1. HgCdZnS3HCl [P3m1, No. 156]: HSE06+D3 computed minimum vertical gap between the valence and conduction bands 1.88 eV, computed band-gap energy (incl. SOC) 1.84 eV, ρ_calc 5.17 g cm⁻³, energy above the convex hull of competing phases 63 meV/atom
2. Rb(HNO3)2(NO3) [P1]: HSE06 computed minimum vertical gap between the valence and conduction bands 4.80 eV, computed band-gap energy (incl. SOC) 4.80 eV
3. FeLa6Te8 [I-4, No. 82]: r²SCAN+rVV10 computed minimum vertical gap between the valence and conduction bands 0.12 eV
4. CaCs2Cl4 [I4/mmm, No. 139]: HSEsol computed minimum vertical gap between the valence and conduction bands 6.52 eV, ρ_calc 3.07 g cm⁻³, energy above the convex hull of competing phases 0 meV/atom
5. Ba3Hf2O8 [C2/m, No. 12]: HSE06 computed minimum vertical gap between the valence and conduction bands 5.04 eV, computed band-gap energy (incl. SOC) 5.00 eV, ρ_calc 7.61 g cm⁻³, energy above the convex hull of competing phases 55 meV/atom
6. KMg3ScSb4O15 [P-3]: r2SCAN computed minimum vertical gap between the valence and conduction bands 3.02 eV
7. double perovskite MgBa2TeO6: HSE06 computed minimum vertical gap between the valence and conduction bands 3.94 eV
8. TmLuO4 [P2/m, No. 10]: HSE06 (remark: 4f levels left out) computed minimum vertical gap between the valence and conduction bands 5.96 eV
9. Mo3Nb4Rb4O14 [P-6, No. 174]: HSE06 computed minimum vertical gap between the valence and conduction bands 2.42 eV
10. BaSr2O6 [C2/m, No. 12]: HSE06 computed minimum vertical gap between the valence and conduction bands 4.17 eV, computed band-gap energy (incl. SOC) 4.16 eV
11. calcium orthostannate (Ca2SnO4) [Pbam, No. 55]: HSE06 computed minimum vertical gap between the valence and conduction bands 4.57 eV; vs measured: band gap 5.05 eV
12. GdBiV5O14(PO4) [P1]: HSE06 computed minimum vertical gap between the valence and conduction bands 4.07 eV
13. strontium thiogallate (SrGa2S4) [Fddd, No. 70]: HSE06 computed minimum vertical gap between the valence and conduction bands 3.99 eV, computed band-gap energy (incl. SOC) 3.97 eV; vs measured: band gap 3.93 eV (orthorhombic layered, powder, UV-vis-NIR diffuse reflectance)
14. MgBaSbCl [R-3m, No. 166]: HSE06 computed minimum vertical gap between the valence and conduction bands 2.22 eV
15. LaBiGeO6 [P312]: r²SCAN+rVV10 computed minimum vertical gap between the valence and conduction bands 2.75 eV
16. RuBa2O3 [Immm, No. 71]: HSE06 computed minimum vertical gap between the valence and conduction bands 1.69 eV
17. Ge3TeSe2 [Pnma]: HSE06 computed minimum vertical gap between the valence and conduction bands 0.97 eV, computed band-gap energy (incl. SOC) 0.91 eV
18. AgZn2InS4 [Pmn21]: HSE06 computed minimum vertical gap between the valence and conduction bands 2.27 eV, ρ_calc 4.50 g cm⁻³, energy above the convex hull of competing phases 13 meV/atom
19. NaB4C2N3 [C2/c, No. 15]: HSE06 computed minimum vertical gap between the valence and conduction bands 3.18 eV
20. ordered NaCuMg0.5Zn0.5Te2 [Pm, No. 6]: r2SCAN computed minimum vertical gap between the valence and conduction bands 0.94 eV
21. Ba3In3Ge2TaO14 [P321, No. 150]: HSE06 computed minimum vertical gap between the valence and conduction bands 4.50 eV, computed band-gap energy (incl. SOC) 4.47 eV, ρ_calc 5.88 g cm⁻³, energy above the convex hull of competing phases 21 meV/atom
22. Ag3PSe4 [Pmn21, No. 31]: HSE06 computed minimum vertical gap between the valence and conduction bands 1.31 eV, computed band-gap energy (incl. SOC) 1.31 eV, ρ_calc 5.50 g cm⁻³, energy above the convex hull of competing phases -21 meV/atom
23. Tl2WO6 [Pbcn]: HSE06 computed minimum vertical gap between the valence and conduction bands 2.85 eV
24. strontium zinc oxide (SrZnO2) [Pnma, No. 62]: HSE06 computed minimum vertical gap between the valence and conduction bands 3.85 eV, computed band-gap energy (incl. SOC) 3.85 eV; vs measured: SrZnO2 (Pnma): band gap 3.95 eV (nanostructure, optical absorption edge)
25. AlBaLiTe3 [Cmcm, No. 63]: HSE06 computed minimum vertical gap between the valence and conduction bands 1.68 eV
26. Rb2In3Re5O20 [C2/c]: r2SCAN computed minimum vertical gap between the valence and conduction bands 2.46 eV
27. Ge4Se9 [Pca21]: HSE06+D3 computed minimum vertical gap between the valence and conduction bands 2.22 eV, computed band-gap energy (incl. SOC) 2.18 eV, ρ_calc 4.67 g cm⁻³, energy above the convex hull of competing phases 14 meV/atom
28. AlScBeO4 [Pnma, No. 62]: HSE06 computed minimum vertical gap between the valence and conduction bands 6.71 eV
29. WLa2O6 [P212121, No. 19]: HSE06 computed minimum vertical gap between the valence and conduction bands 4.82 eV
30. NbSrO3F [Pna21, No. 33]: r2SCAN computed minimum vertical gap between the valence and conduction bands 3.64 eV
31. WAs2Se2 [P3m1, No. 156]: r²SCAN+rVV10 computed minimum vertical gap between the valence and conduction bands 1.33 eV
32. CuK2P [Cmcm, No. 63]: HSE06 computed minimum vertical gap between the valence and conduction bands 1.99 eV